{"compound": "boron nitride", "space_group": "Fmm2, No. 42", "system": "-3% axial strain in the [001] direction", "measured": "BN (hexagonal (layered), P63/mmc): smallest direct gap = 6.42 eV (film, 300 K, photocurrent excitation spectroscopy)", "method": "HSE06@PBE", "theoretical lowest direct band-gap energy E_dir [eV]": 5.972}
{"compound": "Ga3AlP2Sb2", "space_group": "Amm2, No. 38", "method": "PBE+D3(BJ)", "cell volume per atom [Å³ per atom]": 24.4}
{"compound": "ordered W0.5Mo0.5", "space_group": "Cmmm, No. 65", "system": "sheared by +1.5% between the [100] and [001] axes", "method": "PBEsol", "D(E) averaged from about 0.2 eV below to about 0.2 eV above E_F [states/eV per atom]": 0.542, "strain energy [meV/atom]": 1.384, "shear stress τ [GPa]": 1.942}
{"compound": "barium titanium tin oxide (Ba3Ti2SnO9)", "space_group": "P4/mmm, No. 123", "method": "rigid-ion Morse (force field)", "G_Hill [GPa]": 90.74, "Hill-averaged Young's modulus [GPa]": 228.8, "single-crystal elastic constant C11 [GPa]": 240.1, "single-crystal elastic constant C12 [GPa]": 115.4, "single-crystal elastic constant C13 [GPa]": 119.2, "single-crystal elastic constant C33 [GPa]": 246.0}
{"compound": "In2AlN3", "space_group": "P-3m1", "system": "at 4 GPa", "method": "PBEsol", "theoretical lowest direct band-gap energy E_dir [eV]": 1.085}
{"compound": "Sn4S5Se2Te", "space_group": "Cm, No. 8", "method": "r2SCAN", "theoretical lowest direct band-gap energy E_dir [eV]": 0.365}
{"compound": "ordered W0.25Mo0.75Te2", "space_group": "Pmm2, No. 25", "system": "+1% axial strain in the [001] direction", "method": "rev-vdW-DF2", "theoretical VBM–CBM gap [eV]": 0.71}
{"compound": "KYCdN2", "space_group": "P-4m2", "method": "PET-MAD-S 1.6 (machine-learned potential)", "single-crystal elastic constant C44 [GPa]": 5.26, "ν_H": 0.294}
{"compound": "CdSiSeTe2", "space_group": "R3m, No. 160", "method": "rVV10", "a-axis length [Å]": 3.898, "c [Å]": 30.98, "D_calc [g/cc]": 5.800, "average nearest-neighbor distance ⟨d_NN⟩ [Å]": 2.819, "shortest Se–X distance (X in the first shell) [Å]": 2.770, "longest Se bond length in the first coordination shell [Å]": 2.926}
{"compound": "Zn2NCl", "space_group": "P3m1", "system": "+3% biaxial strain in the (0001) plane", "method": "PBE+D3(BJ)", "(0001) out-of-plane strain [%]": -1.542}
{"compound": "vanadium iron silicide (V3FeSi4)", "space_group": "R3, No. 146", "method": "PBEsol", "cell volume per atom [Å³ per atom]": 12.4}
{"compound": "cubic STO", "space_group": "Pm-3m, No. 221", "system": "ε_biax = +2% in the (110) plane", "measured": "unstrained SrTiO3 (cubic perovskite, Pm-3m): smallest direct gap = 3.75 eV", "method": "GW (G₀W₀@PBE)", "theoretical lowest direct band-gap energy E_dir [eV]": 3.331}
{"compound": "zinc-blende indium phosphide", "system": "-1% axial strain in the [111] direction", "measured": "unstrained InP (cubic, F-43m): electron mass = 0.08 m_e", "method": "RPBE", "average electron effective mass [m₀]": 0.04}
{"compound": "Co3NiSi2", "space_group": "Amm2", "method": "PBEsol", "E_f [eV per atom]": -0.40}
{"compound": "nickel", "space_group": "Im-3m, No. 229", "measured": "Ni (Fm-3m): volume = 10.94 Å³/atom (293 K, diffraction)", "method": "revPBE", "cell volume per atom [Å³ per atom]": 11.2}
{"compound": "cadmium aluminum niobium sulfide (Cd2AlNbS6)", "space_group": "R3, No. 146", "method": "LAK", "theoretical lowest direct band-gap energy E_dir [eV]": 1.538}
{"compound": "cubic sodium tantalate", "system": "-3% axial strain in the [001] direction", "measured": "unstrained NaTaO3 (orthorhombic perovskite, Pnma): band gap = 4.0 eV", "method": "GW (G₀W₀@PBE)", "theoretical lowest direct band-gap energy E_dir [eV]": 4.263}
{"compound": "tin platinum telluride (SnPtTe4)", "system": "free-standing 2D crystal, in-plane strain: +1.2%, biaxial", "method": "PBEsol", "theoretical VBM–CBM gap [eV]": 0.00}
{"compound": "InAlAsSb", "space_group": "R3m, No. 160", "system": "-0.5% axial strain in the [0001] direction", "method": "PET-OMAD-S (machine-learned potential)", "lowest zone-centre optic mode frequency (negative when imaginary) [cm-1]": 42.87}
{"compound": "BTO", "space_group": "C2221, No. 20", "system": "+1% axial strain in the [001] direction", "measured": "unstrained BaTiO3 (phase not stated): electron mass = 10 m_e (smallest effective mass, slightly oxygen-deficient)", "method": "PBE", "average electron effective mass [m₀]": 0.88}
{"compound": "vacancy-ordered double perovskite Rb2SnCl6", "space_group": "Fm-3m", "measured": "optical gap = 4.42 eV (powder, diffuse reflectance)", "method": "PBEsol", "theoretical VBM–CBM gap [eV]": 2.45}
{"compound": "Ni5CoSn2", "space_group": "Amm2", "system": "at 5 GPa", "method": "PBE", "magnetic moment [μB/atom]": 0.11}
{"compound": "TiSnSe4", "system": "sheet, -1.5% biaxial strain in its plane", "method": "LDA", "remark": "without LO-TO splitting", "maximum zone-center phonon frequency (no LO-TO splitting) [cm-1]": 282}
{"compound": "ruthenium zirconium nitride (Ru3ZrN4)", "space_group": "C2/m, No. 12", "method": "r2SCAN", "D(E) averaged from about 0.2 eV below to about 0.2 eV above E_F [states/eV per atom]": 0.479}